DFT results

crystal & space group & system & functional & remark & ε_s & lab value \\
\hline
beta-beryllium monoxide & - & (001) in-plane biaxial strain of +1% & r²SCAN & - & 6.9 & unstrained BeO (P63mc): static permittivity = 6.8 (ceramic) \\
rhombohedral lanthanum aluminium oxide & - & - & GGA-PBEsol & - & 26.6 & static permittivity = 24.1 (single crystal, K11 and K33 about equal, at 145 GHz) \\
hexagonal Sr2KAsI2 & P-6m2 & keeping the RbSr2AsI2 lattice & GGA-PBEsol & doubtful & 10.7 & - \\
orthorhombic PbCdSeTe & Pmm2 & - & GGA-PBE & - & 12.7 & - \\
rutile-type silicon(IV) oxide & - & - & GGA-PBEsol & - & 10.6 & SiO2 (phase not stated): static permittivity = 3.9 \\
orthorhombic ordered Ge0.5Sn0.5O2 & Cmmm & keeping the GeTiO4 lattice & GGA-PBE & - & 12.2 & - \\
hexagonal LiIO3 (lithium iodate) & P6_3 & ε = +3% along [0001], all other strain components zero & GGA-PBEsol & - & 8.6 & unstrained LiIO3 (P63): static permittivity = 6.6 (for longitudinal-wave transducer element) \\
GaAl3P2As2 & Pm & +1% biaxial strain in the (001) plane & GGA-PBE & - & 12.0 & - \\
YInN2 & P4/nmm & - & r²SCAN & doubtful & 55.5 & - \\
reidite (zirconium(IV) silicate) & I4_1/a & - & GGA-PBEsol & - & 15.7 & ZrSiO4 (phase not stated): static permittivity = 12 (293 K) \\
Mg2SnS3 & Immm & - & GGA-PBEsol & doubtful & 45.5 & - \\
Al4InN5 & R-3m & - & GGA-PBEsol & - & 23.0 & - \\
Li4AsH & I41/a & -2.25% uniaxial strain along [001] & r²SCAN+D3(BJ)-ATM & - & 17.1 & - \\
monoclinic ordered Sn0.75Ge0.25O2 & P2 & - & GGA-PBEsol & doubtful & 13.9 & - \\
rhombohedral ordered Mg0.5Zn0.5O & R3m & ε_biax = +2.4% in the (0001) plane, all other strains zero & r²SCAN+D3(BJ)-ATM & - & 7.7 & - \\
trigonal SnO2 (tin(IV) oxide) & P3_221 & - & GGA-PBEsol & - & 8.5 & SnO2 (cassiterite, P42/mnm): static permittivity = 14 (natural mineral, dielectric-liquid separation method) \\
CdS & P63/mmc & -1% uniaxial strain along [11-20] & GGA-PBEsol & doubtful & 29.3 & unstrained CdS (P63mc): static permittivity = 9.02 (300 K, for shear acoustic mode) \\
w-boron nitride & P6_3mc & (0001) in-plane biaxial strain of -0.75% & GGA-PBEsol & - & 6.7 & unstrained BN (hexagonal, P63/mmc): static permittivity = 4 (ceramic, hot isostatically pressed, porosity up to 2%) \\
tetragonal GaNO4 & I-4 & - & GGA-PBEsol & - & 6.7 & - \\
orthorhombic AgBF4 (silver fluoborate) & Cmcm & keeping the NaBF4 lattice & r²SCAN & - & 5.1 & - \\
orthorhombic SnS (stannous sulfide) & Pnma & ε_biax = -2.4% in the (010) plane, all other strains zero & GGA-PBEsol & doubtful & 58.2 & unstrained SnS (orthorhombic, distorted NaCl, Pnma): static permittivity = 32 \\
rutile TiO2 & P42/mnm & -0.8% uniaxial strain along [001] & r²SCAN & - & 344.0 & unstrained TiO2 (rutile, P42/mnm): static permittivity = 90 (microwave substrate) \\
gamma-copper monoiodide & - & - & GGA-PBEsol & doubtful & 7.7 & static permittivity = 6.5 (experimental value quoted from Hanson et al.) \\
tetragonal LaCuOSe (lanthanum copper oxyselenide) & P4/nmm & (001) in-plane biaxial strain of -2% & GGA-PBE & - & 20.8 & - \\
rhombohedral CdSrF4 & R-3m & - & GGA-PBEsol & - & 8.7 & - \\
hexagonal ordered W0.5Mo0.5SSe & P-6m2 & (0001) in-plane biaxial strain of -3% & PBE+D3(BJ) & - & 13.5 & - \\
willemite-II Si3N4 & I-43d & - & GGA-PBEsol & - & 9.5 & Si3N4 (amorphous): static permittivity = 7.5 \\
hexagonal ZnSe (zinc monoselenide) & P6_3mc & keeping the ZnS lattice & GGA-PBEsol & - & 8.6 & unstrained ZnSe (zincblende, F-43m): static permittivity = 9.2 \\
orthorhombic Al2InPAs2 & Imm2 & - & GGA-PBE & - & 12.7 & - \\
monoclinic ordered Sc0.25Ga0.25Al0.5N & Pm & ε_biax = +1.6% in the (001) plane, all other strains zero & GGA-PBE & - & 11.2 & - \\
fluorite-type strontium dichloride & Fm-3m & (001) in-plane biaxial strain of -2% & GGA-PBE & - & 7.9 & unstrained SrCl2 (Fm-3m): static permittivity = 9.2 (at 3.75 MHz) \\
monoclinic KH2PO3S & Cm & (100) in-plane biaxial strain of +1% & GGA-PBEsol & - & 7.1 & - \\